First-principles data

When tetragonal Ta₂Ni₇Se [P4/nmm] is calculated with r2SCAN+rVV10, the volume is 13.0 Å³ per atom.
We ran r2SCAN+rVV10 on trigonal Bi₃InTe₆ [P3m1] and found that its volume is 35.6 Å³ per atom.
When trigonal Gd₄O₅ [P3̄m1] is calculated with r2SCAN meta-GGA, the volume is 15.7 Å³ per atom.
We ran r2SCAN meta-GGA on rhombohedral scandium oxide [R3̄c] (spin polarisation off) and found that its volume is 11.7 Å³ per atom. When Sc2O3 (Ia-3) is measured, the volume is 11.80 Å³/atom (diffraction).
When orthorhombic Al₂Sn₂O₅ [Ccc2] is calculated with r2SCAN+rVV10, the volume is 16.2 Å³ per atom.
When orthorhombic Pd₃InSi₄ [Imm2] is calculated with r2SCAN meta-GGA, the volume is 18.3 Å³ per atom.
We ran HSE06 hybrid DFT on tetragonal Zn₂Ga₃MoO₈ [P4₃22] and found that its volume is 10.6 Å³ per atom.
When monoclinic V₁₁MnCN₅H₂ [Cm] is calculated with r2SCAN meta-GGA, the volume is 9.5 Å³ per atom.
When rhombohedral Gd₃Lu₅O₁₂ [R3̄] is calculated with r2SCAN meta-GGA, the volume is 14.6 Å³ per atom.
We ran r2SCAN meta-GGA on Sr5ZnP4 [P1] (no spin) and found that its volume is 30.8 Å³ per atom.
We ran r2SCAN+U+rVV10 on monoclinic Ga₂CrO₅ [P2/m] and found that its volume is 10.5 Å³ per atom.
When cubic Pt₂TeSe₄ [Fd3̄m] is calculated with r2SCAN+rVV10, the volume is 24.6 Å³ per atom.